Simulation summary

| formula | space group | system | experiment | theory | remark | volume [Å³/atom] |
|---|---|---|---|---|---|---|
| Mg2CdZnTe4 | P-4m2, No. 115 | under an applied pressure of 1.5 GPa | - | rSCAN | - | 31.7 |
| alpha-molybdenum monoboride | - | -0.8% biaxial strain parallel to (100) | unstrained MoB (I41/amd): volume 10.23 Å³/atom (diffraction) | DFT (r2SCAN) | - | 10.2 |
| ZnHfN2 | I41/amd, No. 141 | - | - | DFT-PBEsol | - | 11.1 |
| Mg3ZnO4 | P-6m2, No. 187 | -0.75% biaxial strain parallel to (0001) | - | rigid-ion Morse (force field) | - | 11.0 |
| TiMo2Se6 | P3m1, No. 156 | -1.5% biaxial strain parallel to (0001) | - | GFN1-xTB (tight binding) | doubtful: it relaxed to a cell whose proportions differ from the given one's by over 8% | 19.4 |
| CdSn2I3Br3 | Cm, No. 8 | - | - | rVV10 | - | 36.3 |
| CdMg4S2Se3 | R3m, No. 160 | - | - | DFT (r2SCAN) | - | 25.3 |
| TaNb3CN | Imm2 | - | - | r²SCAN+SOC | - | 13.9 |
| HgMn3S2Te2 | R3m, No. 160 | - | - | DFT (r2SCAN) | not the ground state | 27.7 |
| CsTiO6Cl | P312, No. 149 | -2.4% biaxial strain parallel to (0001) | - | DFT (r2SCAN) | - | 14.9 |
| Mg2Ni | C2/m | - | Mg2Ni (P6222): volume 17.17 Å³/atom (diffraction) | DFT-PBEsol | - | 16.4 |
| NaCl-type tin arsenide | - | under an applied pressure of 2 GPa | - | DFT-PBEsol | - | 22.7 |
| ScInO3 | Pnma, No. 62 | - | - | N12 | - | 11.8 |
| GaAlB2As4 | Pm | - | - | DFT-PBEsol | - | 18.0 |
| YLuAgO2 | I4mm, No. 107 | - | - | DFT (r2SCAN) | - | 17.5 |
| SbAlPAs | Cc, No. 9 | - | - | DFT-PBEsol | - | 21.9 |